Crystal & Space group & System & Theory & Calculated band-gap energy [eV] & experimental value \\
\hline
Cd5SeTe4 & I-4m2 & (100) surface, 4.5 Å film & PBEsol+D3 & 1.95 & bulk Cd5SeTe4 (alloy, F-43m): band gap 1.43 eV (photoluminescence) \\
CaCu2In & Pmma & (001) surface, 7.2 Å film & DFT-HSE06 & 0.00 & - \\
NbRh3 (1 1 1) surface & Pm-3m & 4.4-Å-thick slab & mBEEF & 0.00 & - \\
Co2NiRh (11-20) surface & P3m1 & 5.1-Å-thick slab & DFT-r2SCAN & 0.00 & - \\
TiNbGe & P-62m & (10-10) surface, 17.8 Å film & DFT-r2SCAN & 0.00 & - \\
tetragonal chromium monoboride & - & - & BEEF-vdW & 0.00 & CrB (orthorhombic, Bf type, Cmcm): band gap 0 eV (metallic, no gap) \\
NiSn & - & film, in (11-20) orientation,, around 14 angstroms thick, outermost tin swapped out for aluminum & DFT (LDA) & 0.00 & - \\
Au8In & C2/m & (100) surface, 8.6 Å film & DFT-HSE06 & 0.00 & - \\
CoPSrZn (1 0 1) surface & P4/nmm & 3.5-Å-thick slab & HSEsol & 0.00 & - \\
AuBa2FO2 & R-3m & - & mBJ & 3.55 & - \\
SrAuP & P213 & (001) surface, 13.1 Å film & DFT-HSE06 & 0.55 & - \\
BaCs2I4 (0 1 0) surface & C2/m & 5.1-Å-thick slab & r²SCAN+D4 & 4.63 & - \\